Simulation summary

pyrite FeS₂
functional: PBE
magnetic moment: 0.0 μB per atom

CuGaS₂ (space group Pmc2₁, #26)
functional: r2SCAN
magnetic moment: 0.0 μB per atom

ZnCoS₂ (space group P3m1, #156)
functional: r2SCAN+rVV10
magnetic moment: 0.0 μB per atom

YMg₃NiSi (space group Cmcm, #63)
functional: PBE
magnetic moment: 0.0 μB per atom

(H₃O)Cs₃(SO₄)₂·H₂O (space group Cm, #8)
functional: r2SCAN
magnetic moment: 0.0 μB per atom

BaYCuTe₂S (space group Cmcm, #63)
functional: r2SCAN
magnetic moment: 0.0 μB per atom

ZnRh₂O₄ spinel
functional: r2SCAN+rVV10
magnetic moment: 0.0 μB per atom

NaFeO₂ (space group P2₁/c, #14)
functional: r2SCAN+U
magnetic moment: 0.0 μB per atom
measured: NaFeO2 (R-3m): saturation moment per atom = 1.25 μB (in a saturating field, pulsed-field magnetization to 25 T)